- Ag₃AlGa₂O₆ [C2/m], -1% uniaxial deformation along [001]: DD-r2SCANH theoretical band gap Eg 2.84 eV
- Hf₅Pd [P4/mmm]: optB88-vdW (remark: doubtful: it includes the strain energy of another functional's geometry) E_f -0.23 eV per atom
- Föppl-structure dilithium peroxide, biaxial ε∥ = +1.6%, (101̄0) plane: DFT-PBEsol average volume per atom 8.2 Å³/atom; vs expt.: unstrained LiO (P63/mmc): volume 8.47 Å³/atom (diffraction)
- NbTi2AlB [P4/mmm], on the lattice of HfTi2AlB: DFT (LDA) mean density of states in a window of roughly ±0.2 eV centred on EF 0.682 states/eV per atom
- Sn₃S₃Se₂Te [P3m1], lattice fixed to that of Zr₃S₃Se₂Te: rVV10 mean density of states in a window of roughly ±0.2 eV centred on EF 0.276 states/eV per atom
- gallium(III) arsenate (GaAsO₄) [Cmmm]: DFT (r2SCAN) average volume per atom 9.6 Å³/atom; vs expt.: GaAsO4 (P3121): volume 13.63 Å³/atom (293 K, diffraction)
- Ta₂Au [Fmmm]: hybrid DFT (HSE06) average volume per atom 17.6 Å³/atom
- Sr₃BiBr₃ [Pm3̄m]: PET-MAD-S 1.6 (machine-learned potential) average volume per atom 38.3 Å³/atom
- CaAuAs [P6₃mc]: DFT-PBEsol E_f -0.89 eV per atom
- Ag₃ScIn₂Te₆ [C2]: r2SCAN+D3(BJ) min. optical phonon freq. at Γ (imag. as negative) 26.63 cm-1
- CdPt2In [Pmm2]: DFT-PBEsol E_f -0.38 eV per atom
- NbW2Pt3 [P4/mmm]: DFT (r2SCAN) basal-plane resistivity due to electron-phonon scattering at 300 K 18.57 uOhm cm, c-axis electron-phonon resistivity at 300 K 30.40 uOhm cm, electron-phonon interaction constant lambda 0.712, electronic mean free path ℓ at 300 K 5.909 nm
- Ti₄Fe [I4/m], biaxial ε∥ = +0.8%, (001) plane: DFT (r2SCAN) average volume per atom 15.5 Å³/atom
- FrAlS₂ [C2/c], lattice fixed to that of FrGaS₂: DFT-PBEsol (remark: without LO-TO splitting) maximum zone-center phonon frequency (no LO-TO splitting) 503 cm-1
- RhPt₅ [Cmmm], (010) biaxial strain, ε∥ = +3%, ε⊥ = 0: DFT (r2SCAN) mean density of states in a window of roughly ±0.2 eV centred on EF 1.948 states/eV per atom, E(ε) − E(0) 45.05 meV/atom, mean biaxial stress (tension positive) 14.55 GPa
- Al5N3O3 [Pmm2]: hybrid DFT (HSE06) (remark: without LO-TO splitting) maximum zone-center phonon frequency (no LO-TO splitting) 1034 cm-1
- MgCa3O4 [P-43m]: HISS theoretical minimum direct band gap 5.239 eV
- ordered Pd₃AuMg₁.₅Cd₀.₅ [I4mm]: DFT-PBEsol E_f -0.48 eV per atom
- Be₃ZnSeTe₃ [Pm], biaxial ε∥ = -2%, (100) plane: DFT-PBEsol (remark: without LO-TO splitting) maximum zone-center phonon frequency (no LO-TO splitting) 541 cm-1
- Cs2RbRhCl6 [Fm-3m]: DFT-PBEsol ⟨ε∞⟩ 3.173, long-wavelength index of refraction (isotropic average) 1.781, optical birefringence (extraordinary minus ordinary) 0.000
- Cs₅CuAs₂ [R3̄m]: DFT (r2SCAN) E_f -0.44 eV per atom
- CaNi3Al2 [P6/mmm]: vdW-DF3-opt1 bulk modulus B0 116 GPa
- HfMoSe₂Te₂ [P3̄m1], lattice fixed to that of HfZrSe₂Te₂: PBEsol+DMFT theoretical band gap Eg 0.00 eV
- Rh₂In₂Sn [P3̄m1]: DFT (r2SCAN) ρ(300 K) 11.1 uOhm cm
- TlCdFCl₂ [P2₁/m]: DFT (LDA) (remark: doubtful) mh* (harmonic average over directions) 2.487 m₀
- W₃VCN [Imm2], biaxial ε∥ = -3%, (010) plane: PET-MAD-S 1.6 (machine-learned potential) E(ε) − E(0) 46.34 meV/atom, mean biaxial stress (tension positive) -22.63 GPa
- ZrCu₂Hg [Fm3̄m], lattice fixed to that of ZrCu₂Zn: hybrid DFT (HSE06) (remark: without LO-TO splitting) maximum zone-center phonon frequency (no LO-TO splitting) 232 cm-1
- NbWTiC₃ [P3m1]: r2SCAN+rVV10 average volume per atom 13.3 Å³/atom
- NaCdIrH6 [F-43m], at 5 GPa: DFT-PBEsol min. optical phonon freq. at Γ (imag. as negative) 91.25 cm-1
- Ba₂IrCu [R3m], at 2 GPa: HSE03+SOC mean density of states in a window of roughly ±0.2 eV centred on EF 0.337 states/eV per atom
- Be₂Cd₃S₃Te₂ [R3m]: hybrid DFT (HSE06) theoretical band gap Eg 0.88 eV
- CoPtSi [F4̄3m], lattice fixed to that of IrPtSi: revTPSS theoretical band gap Eg 0.00 eV